[EAM (force field)] Au5Ta (space group C2/m, monoclinic), +1.5% (001) biaxial strain (remark: doubtful: it relaxed to a cell whose proportions differ from the given one's by over 8%): mean atomic volume = 17.7 Å³/atom
[MACE-MPA-0 (machine-learned potential)] Au2Ni3Sn2 (space group R-3m, rhombohedral): mean atomic volume = 16.3 Å³/atom
[OFR2] Al3Co2Ti (space group P4/mmm, tetragonal): mean atomic volume = 12.7 Å³/atom
[HSE06] BeZnCd2SeTe3 (space group Amm2): mean atomic volume = 28.6 Å³/atom
[rev-vdW-DF2] Ni3Si (space group Pm-3m, cubic): mean atomic volume = 10.6 Å³/atom
[HSE06] CsMgAuS2 (space group Cmme): calculated band gap = 3.04 eV
[HSE06] CdMg3O4 (space group P-4m2, tetragonal): calculated band gap = 3.24 eV
[HSE06] Br2CdCl2Cs2 (space group I4/mmm, tetragonal): electron band mass = 0.45 m_e
[r2SCAN+D3(BJ)] Br2FLa (space group P6_3/mmc, hexagonal): frequency of the lowest Γ-point optical mode (negative values denote imaginary frequencies) = 17.53 1/cm
[PET-OMAD-S (machine-learned potential)] B19 PtV (space group Pmma, orthorhombic), uniaxial ε_[001] = +4.5%, ε⊥ = 0: E_strain = 32.41 meV/atom, uniaxial stress σ (positive in tension) = 15.63 GPa
[MS0] Ag2GeHgS2Te2 (space group Fmm2, orthorhombic) (remark: doubtful: it includes the strain energy of another functional's geometry): enthalpy of formation = -0.14 eV atom⁻¹
[LDA] Cu2HfZn (space group P4/mmm, tetragonal): frequency of the lowest Γ-point optical mode (negative values denote imaginary frequencies) = 88.34 1/cm
[HSE06] Si5C2Ge3 (space group Cm): mean atomic volume = 16.0 Å³/atom
[HSE06] MgPb2Se2Te (space group Immm, orthorhombic): calculated smallest direct gap = 1.783 eV
[rSCAN] Al2SSe2 (space group Imm2, orthorhombic), in the Ga2SSe2 lattice: calculated band gap = 2.71 eV
[LDA] F6KRhSr (space group P312, trigonal), +1% (11-20) biaxial strain: mean atomic volume = 15.6 Å³/atom
[r2SCAN] AuHfPd2 (space group I4/mmm, tetragonal): enthalpy of formation = -0.77 eV atom⁻¹
[optB88-vdW] Bi2Ir (space group Fm-3m, cubic): D(E) averaged from about 0.2 eV below to about 0.2 eV above EF = 0.610 states/eV per atom, Fermi-surface average of vF = 6.932 10⁵ m/s
[HSE06] Sr2K2NiO2Te2 (space group I4/mmm) (remark: not the ground state): calculated band gap = 1.54 eV
[PBEsol] Br2Cl4InSr2Tl (space group P1, triclinic): mean atomic volume = 34.1 Å³/atom
[PBEsol] AlCdCuS3 (space group Cm, monoclinic), -1% (001) biaxial strain: E_strain = 1.237 meV/atom, half-trace of the in-plane stress tensor (compression negative) = -0.993 GPa
[HSE06] α-O3SiSr (space group C2/c, monoclinic), -0.8% (100) biaxial strain: lattice parameter a = 12.43 Å, unit-cell parameter b = 7.111 Å, cell parameter along the c axis = 10.81 Å, density = 3.667 g/cc, mean NN distance = 1.777 Å, minimum first-shell distance around O = 1.587 Å; vs experiment: O3SiSr (C2/c): a = 12.305, b = 7.129, c = 10.861 Å (single crystal, single-crystal diffraction, on the paper's own axes); unstrained O3SiSr (monoclinic, C2/c): density = 3.65 g/cm³
[HSE06] CNb2 (space group P-3m1, trigonal), -2.4% uniaxial deformation along [0001]: D(E) averaged from about 0.2 eV below to about 0.2 eV above EF = 0.249 states/eV per atom, Fermi-surface average of vF = 4.099 10⁵ m/s, E_strain = 9.684 meV/atom, uniaxial stress σ (positive in tension) = -10.14 GPa
[PET-MAD-S 1.6+D3(BJ) (machine-learned potential)] Ga2InSb3 (space group C222, orthorhombic): arithmetic mean of the Voigt and Reuss shear moduli = 25.30 GPa, Hill Young's modulus EH = 64.40 GPa, ν_VRH = 0.273, empirically estimated Vickers hardness = 3.821 GPa, longitudinal acoustic velocity (polycrystalline average) = 3.786 km/s, S-wave velocity of the polycrystalline material = 2.117 km/s